Simulation summary

| formula | symmetry | functional | remark | formation energy from the elements [eV/atom] | measured |
|---|---|---|---|---|---|
| Rh3Al5 | P4mm | MS-B86bl | - | -0.55 | - |
| orthorhombic Au1 Sr1 Zn1 | Imma, #74 | optB86b-vdW | - | -0.47 | - |
| gamma-GaSe | R3m, #160 | LDA | doubtful: it includes the strain energy of another functional's geometry | -0.56 | GaSe (P-6m2): formation enthalpy -159 kJ/mol (298 K) |
| monoclinic Co4 Fe6 Ni1 Pd1 | C2/m, #12 | r²SCAN | doubtful: it relaxed to a cell whose proportions differ from the given one's by over 8% | -0.11 | - |